{"compound": "tetragonal ordered Sn0.125Ge0.125Si0.75", "space_group": "P-42m, No. 111", "system": "at 6 GPa", "method": "B3LYP", "calculated smallest direct gap [eV]": 1.265}
{"compound": "trigonal ordered Mg0.75Zn0.25Se", "space_group": "P3m1, No. 156", "method": "HSE06@PBE", "calculated smallest direct gap [eV]": 3.059}
{"compound": "tetragonal ordered Sn0.5Si0.5O2", "space_group": "P-421m, No. 113", "system": "(001)-plane biaxial strain: -0.75%", "method": "PBE+D3", "calculated smallest direct gap [eV]": 1.583}
{"compound": "LaYAl2O6", "space_group": "R32", "method": "HSE06@PBE", "calculated smallest direct gap [eV]": 6.722}
{"compound": "orthorhombic ZrO2", "space_group": "Pbcn, No. 60", "method": "DFT (LDA)", "calculated smallest direct gap [eV]": 3.609, "experimental value": "ZrO2 (monoclinic, P21/c): smallest direct gap = 5.3 eV (electron energy loss spectroscopy)"}
{"compound": "tetragonal Tl2CdSnTe4", "space_group": "I-42m, No. 121", "system": "[110] axis strained uniaxially by -0.75%", "method": "DFT (LDA)", "calculated smallest direct gap [eV]": 0.485}
{"compound": "trigonal CdZn2O3", "space_group": "P3m1, No. 156", "method": "DFT-PBE", "remark": "doubtful: the gap is so narrow that the bands may be crossed or inverted", "calculated smallest direct gap [eV]": 0.098}
{"compound": "monoclinic Cu2InGaO4", "space_group": "P2/m, No. 10", "system": "lattice fixed to that of Cu2InAlO4", "method": "PW91", "calculated smallest direct gap [eV]": 0.603}
{"compound": "orthorhombic Al4P2BiSb", "space_group": "Pmm2, No. 25", "system": "[010] axis strained uniaxially by -2.4%", "method": "PBE0", "calculated smallest direct gap [eV]": 1.509}
{"compound": "tetragonal KScZr2O6", "space_group": "I-42m, No. 121", "system": "at 4.5 GPa", "method": "DFT (LDA)", "calculated smallest direct gap [eV]": 3.372}
{"compound": "monoclinic Sn2O3", "space_group": "P21/c, No. 14", "system": "lattice fixed to that of Pb2O3", "method": "LAK", "calculated smallest direct gap [eV]": 1.877}
{"compound": "P2Se3", "space_group": "P21/c", "system": "on the lattice of As2Se3", "method": "revPBE+D3(BJ)", "calculated smallest direct gap [eV]": 1.294}
{"compound": "hexagonal MoSeTe", "space_group": "P-6m2, No. 187", "system": "(0001)-plane biaxial strain: -4.5%, cell clamped out of plane", "method": "GLLB-SC", "remark": "doubtful: the gap is so narrow that the bands may be crossed or inverted", "calculated smallest direct gap [eV]": 0.827}
{"compound": "B3 MgS", "method": "GW (G0W0@LDA)", "calculated smallest direct gap [eV]": 5.046}
{"compound": "galena (PbS)", "system": "(001)-plane biaxial strain: +1%, cell clamped out of plane", "method": "DFT (LDA)", "remark": "doubtful: the gap is so narrow that the bands may be crossed or inverted", "calculated smallest direct gap [eV]": 0.055, "experimental value": "unstrained PbS (rocksalt, Fm-3m): smallest direct gap = 0.41 eV (300 K)"}
{"compound": "orthorhombic PbIn2O4", "space_group": "Ama2, No. 40", "system": "[001]–[010] shear strain: +0.75%", "method": "HSE06@PBE", "calculated smallest direct gap [eV]": 3.648}
{"compound": "monoclinic ordered AlP0.8As0.2", "space_group": "Cm, No. 8", "method": "HSE06@PBE", "calculated smallest direct gap [eV]": 2.541}
{"compound": "monoclinic In3Al2As4Sb", "space_group": "Cm, No. 8", "method": "GW (G0W0@PBEsol)", "calculated smallest direct gap [eV]": 0.846}
{"compound": "Al2CS", "space_group": "R3m", "system": "-2.4% biaxial strain in the (0001) plane", "method": "PBE+D3", "calculated smallest direct gap [eV]": 1.733}
{"compound": "α-ZrNCl", "method": "LDA (VWN)", "calculated smallest direct gap [eV]": 1.759, "experimental value": "ZrNCl (R-3m): smallest direct gap = 3.4 eV (at an unstated temperature, by optical absorption)"}
{"compound": "trigonal Sc2AlN3", "space_group": "P-3m1, No. 164", "system": "[0001] axis strained uniaxially by -0.8%", "method": "PBEsol0", "calculated smallest direct gap [eV]": 3.669}
{"compound": "orthorhombic ScAlO3", "space_group": "Imma, No. 74", "method": "DFT-PBEsol", "calculated smallest direct gap [eV]": 3.524}
{"compound": "trigonal GaBP2", "space_group": "P3m1, No. 156", "method": "rSCAN", "calculated smallest direct gap [eV]": 1.282}
{"compound": "Al2InGaO6", "space_group": "R3", "system": "+1% biaxial strain in the (0001) plane", "method": "DFT (LDA)", "calculated smallest direct gap [eV]": 2.657}
{"compound": "Hf3ZrSe8", "space_group": "Amm2", "method": "HSE06@PBE", "calculated smallest direct gap [eV]": 1.084}
{"compound": "CdPSe3", "space_group": "R-3", "system": "+2% biaxial strain in the (0001) plane", "method": "DFT (LDA)", "calculated smallest direct gap [eV]": 1.086}
{"compound": "tetragonal ordered Mg0.2Hg0.8S", "space_group": "I-4, No. 82", "system": "[110] axis strained uniaxially by -1.5%", "method": "DFT-r2SCAN", "calculated smallest direct gap [eV]": 0.530}
{"compound": "trigonal C5Si", "space_group": "P3m1, No. 156", "system": "(0001)-plane biaxial strain: +1.5%", "method": "PBE0", "calculated smallest direct gap [eV]": 5.204}
{"compound": "wurtzite AlN", "space_group": "P63mc", "method": "GLLB-SC", "calculated smallest direct gap [eV]": 6.542, "experimental value": "band gap = 6.2 eV (adamantine, 300 K)"}
{"compound": "cubic SnOS", "space_group": "P213, No. 198", "method": "B3LYP", "calculated smallest direct gap [eV]": 1.168}
{"compound": "trigonal WMoS2Se2", "space_group": "P3m1, No. 156", "method": "PBE+D3(BJ)", "calculated smallest direct gap [eV]": 1.206, "experimental value": "WMoS2Se2 (alloy, P63/mmc): optical gap = 1.74 eV (nanostructure, UV-Vis absorbance)"}
{"compound": "hexagonal ordered Mg0.5Zn0.5O", "space_group": "P-6m2, No. 187", "system": "(10-10)-plane biaxial strain: -2.25%", "method": "GW (G0W0@PBE)", "calculated smallest direct gap [eV]": 3.788, "experimental value": "Mg0.5Zn0.5O (alloy, P63mc): band gap = 4.5 eV (film)"}